Computed values

compound  space group  system  functional  result  lab value
K3DyY2S6  C2/m  -  r²SCAN+rVV10 shifted to the HSE06 gap  refractive index at long wavelengths 2.15; electronic permittivity 4.61; refractive index at 589 nm 2.24; birefringence at long wavelengths 0.096; birefringence at 589 nm 0.121; Abbe number 16  -
Cu₂Sb₂S₅  #12  -  r²SCAN+rVV10  permittivity at 633 nm (ε1) 7.7; permittivity at 633 nm (ε2) 5.1  -
Na₂SrOsCl₈  #10  Mössbauer signal from 189Os nuclei  r²SCAN+rVV10  isomer shift against a source of ¹⁸⁹Ir (Os) 1.08 mm/s  -
ZnCo4O8  C2/m  -  r²SCAN+U  magnetic moment 0.00 μB per atom  -
La₂Co₃  #43  -  r2SCAN  mean Bader basin volume (La) 23.2 Å³; mean Bader basin volume (Co) 18.2 Å³  -
lanthanum monosilicate  #15  -  r2SCAN  electrons per atom (filled shells, O 2p) 4.9; band centre from the valence band top (filled shells, O 2p) -1.73 eV  -
NH₄B₁₁O₁₆(OH)₂  #15  -  r²SCAN+rVV10  volume 9.9 Å³ per atom  volume = 10.35 Å³/atom (296 K, diffraction)
RbRhAs₂O₇  #2  -  r2SCAN  hole mass (at 9° from b) 2.5 m_e; hole mass (at 8° from the normal to the ab plane) 7.8 m_e; hole mass (at 16° from a) 19 m_e  -
CaCu₃Zn₂  #191  -  r2SCAN  interband ε2 (3 eV) 4.9; interband ε2 (5 eV) 4.7  -
Fe₂Pt  #194  -  r2SCAN  states at the Fermi level per eV per atom of its element (Fe 3d) 0.50; states at the Fermi level per eV per atom of its element (Pt 5d) 0.27  -
Li₄Sr₃P₄  #71  -  r²SCAN shifted to the HSE06 gap  refractive index at long wavelengths 2.70; electronic permittivity 7.29; refractive index at 589 nm 3.09; birefringence at long wavelengths 0.146; birefringence at 589 nm 0.107; onset of direct absorption at 1 per μm 1.94 eV  -
C17H10Br2O4S  P-1  -  r²SCAN+rVV10  electrons per atom (filled shells, S 3p) 1.7; band centre from the valence band top (filled shells, S 3p) -7.00 eV; electrons per atom (filled shells, Br 4p) 5.0; band centre from the valence band top (filled shells, Br 4p) -2.19 eV  -
(NH₄)₂MoO₄  #12  -  r²SCAN+rVV10  energy above hull 0.0 meV/atom; cohesive energy 4.08 eV/atom; density 2.34 g/cm³  (NH4)2MoO4 (phase not stated): density = 2.276 g/cm³ (298 K)
LaPt₂InSi  #129  -  r2SCAN  bulk modulus 129 GPa  -
BaCu₆Ge₂S₈  #57  -  r2SCAN  electron mass (along c) 0.23 m_e; electron mass (along a) 0.25 m_e; electron mass (along b) 0.27 m_e  -
MgCr₃Am₄O₁₂  #2  -  r²SCAN+U  plasma frequency 1.01 eV; rms Fermi velocity 1.21 ×10⁵ m/s; resistivity times mean free path 61.2 ×10⁻¹⁶ Ω m²; lowest plasma frequency 0.52 eV; highest plasma frequency 1.57 eV; resistivity times mean free path along best axis 26.5 ×10⁻¹⁶ Ω m²  -